First-principles data

GGA-PBEsol predicts that the (10-10) surface plane of delta′-NbN in P63/mmc (d_slab = 7.7 Å) (remark: doubtful: it includes the strain energy of another functional's geometry) has a surface energy γ of 2.67 J m⁻². LDA predicts that the (10-10) surface plane of hcp La in P63/mmc (d_slab = 6.3 Å) has an E_vac − EF of 3.23 eV. Experiment gives La (A3 (hexagonal), P63/mmc) a work function of 3.3 eV (thermionic emission). rev-vdW-DF2 predicts that a neutral Se vacancy in TiZrS2Se2 in P-3m1 (24-atom cell) has a DOS near EF (about ±0.4 eV) of 0.528 states/eV per atom. LDA predicts that the (010) surface of monoclinic ZrO2 in P21/c (5.2 Å film) has an E_vac − E_CBM of 1.84 eV. When ZrO2 (phase not stated) is measured, the electron affinity is 2.5 eV. LDA gives a 2D sheet of NbOI2 in C2 (2-layer-thick film) an ionization potential (IP) of 5.43 eV. PBEsol+D3(BJ) predicts that Hg substituting for Ga in a sheet of GaSe (under -1% of biaxial strain in its plane, 5.56% Hg) (remark: doubtful: the moment doesn't fit the electron count, so bands are partly filled on this k-mesh) has a total spin moment per cell of 0.790 μB and a largest on-site spin moment of 0.056 μB. r2SCANh gives Bi substituting for Sn in HfSnO4 in Cmmm (under +3% of biaxial strain in the (001) plane ({001} on the underlying tetragonal axes), 1 in 4) a computed largest gap near EF of 2.182 eV and a computed highest occupied to lowest unoccupied eigenvalue gap of 0.000 eV. GGA-PBEsol gives a neutral As vacancy in zinc-blende InAs in F-43m (32-atom cell, In-rich) an E_f of 2.20 eV. HSE06@PBE predicts that the (111) surface plane of cubic SrF2 (d_slab = 10.0 Å) has an ionization potential (IP) of 9.52 eV. As measured, SrF2 (Fm-3m) has an ionisation energy of 10.96 eV (printed as work function, Fermi energy plus half the gap). r²SCAN predicts that LaIr3B2 in P6/mmm has a lattice parameter along the a axis of 5.574 Å and a lattice parameter c of 3.108 Å. Experiment gives LaIr3B2 (P6/mmm) a = 5.546, c = 3.115 Å (300 K, powder XRD). GFN1-xTB (tight binding) gives a substitutional In impurity at the Ge site (next to 3 C and 1 Si) in Ge2Si9C in P3m1 (1/6 substitution) (remark: doubtful: the average over energy may be far from the value at the Fermi level itself, and can even change the other way) a DOS near EF (about ±0.4 eV) of 0.151 states/eV per atom. vdW-DF-cx predicts that Al7P3Sb3As in P1 (remark: doubtful: it includes the strain energy of another functional's geometry) has a formation energy per atom of -0.37 eV/atom. r2SCAN+D3(BJ) gives a 2D sheet of Hf3SnSe2S6 in C2/m (2-layer-thick film) an avg. NN distance rNN of 2.566 Å, a thickness between the outermost atoms of 9.307 Å and an average interlayer distance d of 6.048 Å. MACE-MPA-0 (machine-learned potential) gives the (110) surface plane of GeO2 in C2221 (d_slab = 4.4 Å) a surface energy γ of 0.36 J m⁻². LDA predicts that Sr2HfTiO6 in I4/m has a lattice parameter along the a axis of 5.543 Å, a lattice parameter c of 7.991 Å, a ρ of 6.731 g/cm3, an avg. NN distance rNN of 2.076 Å and a closest atom–atom distance of 1.941 Å. GGA-PBEsol predicts that the (001) surface plane of ordered Zr0.5Ti0.5O2 in P21 (d_slab = 10.3 Å) (remark: doubtful: it includes the strain energy of another functional's geometry) has a surface energy γ of 2.28 J m⁻². r2SCAN+rVV10 gives the (001) surface plane of NiB (nickel boride) in Cmcm (d_slab = 6.0 Å) an E_vac − EF of 5.26 eV. rev-vdW-DF2 predicts that a sheet of Ge2Bi3SbTe8 in Pm (2 layers) (remark: doubtful) has an ionization potential (IP) of 4.93 eV. PBEsol+D3(BJ) predicts that neutral antisite Ga on the Lu sublattice in intermetallic LuGa3 in Pm-3m (32 atoms per supercell) (remark: doubtful) has a DOS near EF (about ±0.4 eV) of 0.356 states/eV per atom. HSE06@PBE gives CdCl2 (cadmium chloride) in R-3m a computed band-gap energy of 4.71 eV. As measured, CdCl2 (R-3m) has a band gap of 6.4 eV (single crystal, near-normal-incidence reflectance). GGA-PBE predicts that the (11-20) surface plane of ZnHfO3 (zinc hafnium oxide) in R3c (d_slab = 7.9 Å) has an E_vac − E_CBM of 3.08 eV. GGA-PBEsol gives GeSiCSn in P3m1 a DOS near EF (about ±0.4 eV) of 0.087 states/eV per atom. MACE-MPA-0 (machine-learned potential) gives the (100) surface of NiCu4 in C2/m (10.7 Å film) a surface energy γ of 1.64 J m⁻². LDA gives intermetallic ZnIn3Al6 in P1 (remark: doubtful) a DOS near EF (about ±0.4 eV) of 0.402 states/eV per atom.